{"formula": "GaAuNi2", "sg": "P4/mmm, No. 123", "xc": "DFT-r2SCAN", "phonon-induced electrical resistivity parallel to the basal plane at 300 K [μΩ cm]": 35.11, "phonon-limited resistivity along the c axis at 300 K [μΩ cm]": 26.30, "total EPC strength λ": 0.134, "electron mean free path at 300 K [nm]": 10.60}
{"formula": "RhSrO6I", "sg": "P312, No. 149", "xc": "PBEsol+U", "harmonic mean of the directional hole effective masses [m₀]": 2.700}
{"formula": "VH4O2Cl2", "sg": "C2/m, No. 12", "xc": "DFT-r2SCAN", "remark": "not the ground state", "total magnetic moment per atom [μB/atom]": 0.33}
{"formula": "Ru2BaC2", "sg": "I4/mmm, No. 139", "case": "on the lattice of BaFe2C2", "xc": "PBEsol+DMFT", "maximum long-time d-shell magnetic moment in the paramagnetic phase [Bohr magnetons]": 0.116, "max. instantaneous d moment [Bohr magnetons]": 1.513, "mass enhancement m*/m": 1.125}
{"formula": "chalcopyrite silver indium telluride", "experiment": "formation enthalpy -123 kJ/mol, or -0.3187 eV/atom", "xc": "optB88-vdW", "heat of formation [eV atom⁻¹]": -0.17}
{"formula": "Sb4O2S2TeSe", "sg": "Cm", "case": "-2% uniaxial strain along [010]", "xc": "GW (G₀W₀@r²SCAN)", "theoretical band gap [eV]": 1.12}
{"formula": "NiCuSb2", "sg": "P-3m1", "xc": "rSCAN", "remark": "doubtful: it includes the strain energy of another functional's geometry", "heat of formation [eV atom⁻¹]": -0.13}
{"formula": "LiNa3H4Se4", "sg": "P1, No. 1", "xc": "r²SCAN+D3(BJ)", "⟨ε∞⟩": 2.838, "directionally averaged long-wavelength refractive index": 1.685}
{"formula": "CsCuS", "sg": "Cmcm", "xc": "DFT-PBEsol", "remark": "without LO-TO splitting", "highest optical phonon frequency at Γ [1/cm]": 431}
{"formula": "BeCd5Se2Te4", "sg": "P3m1", "xc": "DFT-PBEsol", "cell volume per atom [A^3/atom]": 30.0}
{"formula": "In2S3", "sg": "R-3c", "case": "+4.5% shear strain between [0001] and [1-100]", "experiment": "unstrained In2S3 (beta, I41/amd): highest zone-centre phonon 368 cm⁻¹ (300 K, Raman)", "xc": "DFT (LDA)", "remark": "without LO-TO splitting", "highest optical phonon frequency at Γ [1/cm]": 354}
{"formula": "ordered In0.8Al0.2N", "sg": "I-4m2, No. 119", "xc": "PET-MAD-S 1.6 (machine-learned potential)", "wavenumber of the lowest-lying optical phonon at the Brillouin zone centre (negative if imaginary) [1/cm]": 84.67}
{"formula": "scandium vanadate", "sg": "Cmcm, No. 63", "xc": "TPSS", "remark": "doubtful: it includes the strain energy of another functional's geometry", "ΔE (vs. I41/amd phase) [meV/atom]": 7.61}
{"formula": "AlZr2N", "sg": "C2/m, No. 12", "xc": "LDA (VWN)", "average DOS within approximately ±0.4 eV of the Fermi level [states/eV per atom]": 0.381}
{"formula": "B2GaAl2N5", "sg": "I-4m2, No. 119", "xc": "revTPSS", "electron effective mass [m₀]": 0.50}
{"formula": "CSi4", "sg": "Imm2, No. 44", "xc": "GFN1-xTB (tight binding)", "cell volume per atom [A^3/atom]": 17.0}